Calculated properties

| Formula | Symmetry | Case | observed | Method | Remark | Result |
|---|---|---|---|---|---|---|
| scandium niobate (ScNbO₄) | P-4m2 | - | - | DFT-PBE | - | cell length a 3.512 angstrom; lattice parameter c 5.256 angstrom; density 5.170 g/cm3; mean NN distance 2.012 angstrom |
| B₅GaN₄P₂ | Amm2 | 4.5 GPa | - | PBE+D3(BJ) | - | cell length a 6.014 angstrom; unit-cell edge length b 2.801 angstrom; lattice parameter c 15.05 angstrom; density 3.167 g/cm3; mean NN distance 1.564 angstrom; shortest bond length from P to its first coordination sphere 1.717 angstrom |
| scandium aluminum indium nitride (Sc₃Al₂InN₆) | C2/m | +1.5% (001) biaxial strain | - | DFT-PBEsol | - | cell length a 9.964 angstrom; unit-cell edge length b 4.449 angstrom; lattice parameter c 6.185 angstrom; density 4.975 g/cm3; mean NN distance 2.109 angstrom; shortest bond length from N to its first coordination sphere 2.017 angstrom |
| Mn₃Co₃Ga₂ intermetallic | R-3m | - | - | DFT-PBE | doubtful | cell length a 4.088 angstrom; lattice parameter c 20.37 angstrom; density 8.130 g/cm3; mean NN distance 2.490 angstrom |
| TaMo₂Cu₂Al₆ intermetallic | Cm | +1.6% (001) biaxial strain | - | DFT-PBE | - | cell length a 9.561 angstrom; unit-cell edge length b 3.765 angstrom; lattice parameter c 9.570 angstrom; density 6.542 g/cm3; mean NN distance 2.616 angstrom; shortest bond length from Mo to its first coordination sphere 2.621 angstrom |
| tungsten titanium rhenium sulfide (W₂TiReS₈) | P3m1 | ε_[11-20] = -1%, uniaxial | - | PBE+D3(BJ) | - | cell length a 3.197 angstrom; lattice parameter c 23.72 angstrom; density 6.834 g/cm3; mean NN distance 2.399 angstrom; shortest bond length from Ti to its first coordination sphere 2.385 angstrom; maximum first-shell bond length around titanium 2.409 angstrom |
| yttrium scandium indium nitride (YScInN₃) | P3m1 | - | - | DFT-PBEsol | - | cell length a 3.321 angstrom; lattice parameter c 7.946 angstrom; density 6.362 g/cm3; mean NN distance 2.305 angstrom |
| cesium tin lead chloride (Cs₂SnPbCl₆) | P4/mmm | +1% (001) biaxial strain | - | DFT-PBEsol | - | cell length a 5.624 angstrom; lattice parameter c 11.09 angstrom; density 3.807 g/cm3; mean NN distance 3.010 angstrom; shortest bond length from Cs to its first coordination sphere 3.917 angstrom; maximum first-shell bond length around cesium 3.982 angstrom |
| BiBr₂CuI₂ | P2/m | 1.5 GPa | - | PBE+D3(BJ) | - | cell length a 6.295 angstrom; unit-cell edge length b 4.020 angstrom; lattice parameter c 7.098 angstrom; density 6.350 g/cm3; mean NN distance 2.821 angstrom; shortest bond length from I to its first coordination sphere 2.757 angstrom |
| sodium iron oxide (NaFe₂O₃) | P-3m1 | ε_[1-100] = -0.75%, uniaxial | unstrained NaFe2O3 (P-3m1): a = 3.047, c = 7.778 Å (diffraction) | DFT-PBE | not the ground state | cell length a 3.054 angstrom; lattice parameter c 7.902 angstrom; density 4.729 g/cm3; mean NN distance 2.127 angstrom; shortest bond length from Na to its first coordination sphere 2.394 angstrom; maximum first-shell bond length around sodium 2.401 angstrom |
| gold diantimonide (AuSb₂) | Pa-3 | - | a = 6.656 Å (pyrite type (C2), X-ray diffraction), density 9.98 g/cm³ (cubic) | DFT-PBE | - | cell length a 6.781 angstrom; density 9.385 g/cm3; mean NN distance 2.813 angstrom |
| hafnium zirconium titanium oxide (HfZr₂TiO₈) | P2/m | - | - | DFT-PBEsol | - | cell length a 6.096 angstrom; unit-cell edge length b 3.539 angstrom; lattice parameter c 6.114 angstrom; density 7.175 g/cm3; mean NN distance 2.126 angstrom; β (conventional cell) 109.6 degrees |